Q: What does r2SCAN+rVV10 give for Sn2Al (I4/mmm) (-1.5% uniaxial strain along [110])?
A: The electronic DOS in a window of about ±0.2 eV centered on the Fermi energy is 0.526 states/eV per atom.

Q: What does PBE+D3(BJ) give for LiOH (lithium hydroxide) (P4/nmm, No. 129)?
A: The lowest q = 0 optical phonon frequency ν_opt (minus sign if imaginary) is 288.5 1/cm, the mean electronic dielectric constant ε∞ is 2.372, the long-wavelength index of refraction (isotropic average) is 1.540 and the linear birefringence (e-ray index minus o-ray index) is -0.040.
In the lab, it shows a refractive index of 1.464 (at 589 nm).

Task: estimate the DFT-PBEsol result for coesite (silicon dioxide) (C2/c, No. 15).
Answer: unit-cell parameter a 7.201 Å, lattice constant b 12.49 Å, unit-cell edge length c 7.182 Å, theoretical density 2.838 g/cm³, average nearest-neighbor distance ⟨dNN⟩ 1.628 Å and cell angle beta (conventional cell) 119.5 deg
Experiment gives it a = 7.146, b = 12.392, c = 7.178 Å (single crystal, single-crystal X-ray diffraction, on the paper's own axes) and a density of 2270 kg/m³ (α tridymite).

Q: What does CHGNet 0.3.0 (machine-learned potential) give for MoTiHf2O8 (P2, No. 3)?
A: The lowest q = 0 optical phonon frequency ν_opt (minus sign if imaginary) is 68.27 1/cm.

Q: What does DFT (r2SCAN) give for MnNbSi2 (P21) (+1.6% uniaxial strain along [010])?
A: The total magnetic moment per atom is 0.54 μB per atom.

Task: estimate the rev-vdW-DF2 result for AlScN2 (R-3m, No. 166) (R-3m ordering, 12% unlike pairs) (remark: doubtful: it includes the strain energy of another functional's geometry).
Answer: energy relative to the R-3m ordering with 25% unlike pairs 2.794 meV atom⁻¹

Q: What does rigid-ion Morse (force field) give for ZrTi2Sr3O9 (P4/mmm, No. 123)?
A: The volume is 12.9 A^3/atom.

Task: estimate the HSEsol result for Zn5SSe3Te (Imm2, No. 44).
Answer: theoretical energy gap 1.85 eV